When orthorhombic C2H6Cl5SeTa [Cmc2_1, no. 36] is calculated with r2SCAN+D3(BJ), the unit-cell parameter a is 8.038 angstrom, the unit cell dimension b is 11.89 angstrom, the unit cell dimension c is 10.79 angstrom, the density ρ is 3.008 g/cc and the nearest-neighbor distance averaged over all atoms is 1.636 angstrom. We ran r²SCAN on CsLaZnF6 [P312] (remark: doubtful) and found that its orientationally averaged effective hole mass (harmonic average) is 8.424 m₀. We ran PBEsol+DMFT on orthorhombic Pb3CoMn2 [Cmmm, no. 65] and found that its long-time d-shell moment in the paramagnet (maximum over sites) is 3.014 μB and its maximum short-time (τ = 0) d-shell moment is 3.278 μB. We ran r²SCAN on trigonal Cu4Ni5Ge2Sb [P3m1, no. 156] (remark: doubtful: the cells may differ in a second way, such as a distortion that only some of them made, so their differences needn't come from the stated change) and found that its cell volume per atom is 12.3 A^3/atom. When a sheet of MoSeTe is calculated with WC, the calculated E_g (direct) is 1.327 eV. When rhombohedral Cd3BeS2Se2 [R3m, no. 160] (at the lattice parameters of BeZn3S2Se2) is calculated with HLE16, the orientationally averaged effective hole mass (harmonic average) is 0.559 m₀. We ran PET-OMAD-S+D3(BJ) (machine-learned potential) on gray As [R-3m, no. 166] (remark: doubtful: it relaxed to a cell whose proportions differ from the given one's by over 8%; without LO-TO splitting) and found that its highest phonon wavenumber at q = 0 (without LO–TO splitting) is 227 cm^-1. Experiment gives it a highest zone-centre phonon of 257 cm⁻¹ (A1g mode, crystalline arsenic, Raman). We ran sX-LDA on tetragonal Ir2BaBAs [I4mm, no. 107] ([110], [001] shear strain component = +5.4%) and found that its calculated energy band gap is 0.00 eV. When Ni2Ga2Se5 [P-3m1] is calculated with r2SCAN+rVV10, the lowest ω_opt(Γ) (< 0 if imaginary) is 31.19 cm^-1. We ran GFN1-xTB (tight binding) on Al2PAs [P-4m2] and found that its cell volume per atom is 21.5 A^3/atom. We ran LDA on cubic GaScHf6N [F-43m, no. 216] and found that its near-Fermi-level density of states (DOS, window half-width ≈ 0.2 eV) is 1.094 states/eV per atom. When tetragonal Ag8Ta [I4/mmm, no. 139] is calculated with vdW-DF-cx, the near-Fermi-level density of states (DOS, window half-width ≈ 0.2 eV) is 0.616 states/eV per atom. We ran LDA on WSSe [P-6m2] (+0.5% biaxial strain in the (0001) plane) and found that its effective mass of electrons is 0.41 m₀. When MgCd2Hg2Te5 [Imm2] (+3% biaxial strain in the (001) plane) is calculated with GW (G0W0 from r2SCAN), the calculated E_g (direct) is 0.825 eV. We ran PBEsol on orthorhombic Sn4Mn4YCe2 [Immm, no. 71] and found that its heat of formation is -0.23 eV/atom. We ran PET-OMat-S (machine-learned potential) on monoclinic BiFeTe [P2_1/c, no. 14] and found that its cell volume per atom is 21.9 A^3/atom. We ran r2SCAN-L on Sc2PdAg [Fm-3m] and found that its heat of formation is -0.52 eV/atom. When triclinic SnSiGeO6 [P1, no. 1] (under biaxial strain of +2.4% in the (010) plane) is calculated with HSE06@PBE, the calculated energy band gap is 4.85 eV. When orthorhombic Zn2PdCu3Ca [Fmm2, no. 42] (under biaxial strain of +0.8% in the (001) plane) is calculated with r²SCAN, the strain energy E_s is 1.049 meV atom⁻¹ and the mean in-plane stress (negative in compression) is 1.306 GPa. When Co [Fm-3m] is calculated with PBEsol, the bulk modulus K is 244 GPa. In experiments on it, the bulk modulus is 182 GPa (300 K). We ran r²SCAN on rhombohedral MgCN2 [R-3m, no. 166] (under uniaxial strain of -3% in the [0001] direction) and found that its calculated E_g (direct) is 5.032 eV. When tetragonal Fe2MnScC [P4/mmm, no. 123] is calculated with HSE03, the net magnetic moment μ is 1.49 Bohr magnetons per atom. We ran PBEsol on tetragonal Pd4Sr2As3Sb [P-4m2, no. 115] and found that its near-Fermi-level density of states (DOS, window half-width ≈ 0.2 eV) is 0.500 states/eV per atom. We ran LDA on Laves phase Bi2Rb and found that its calculated energy band gap is 0.00 eV. When Bi2Rb (Fd-3m) is measured, the band gap is 0 eV (a metal, no gap).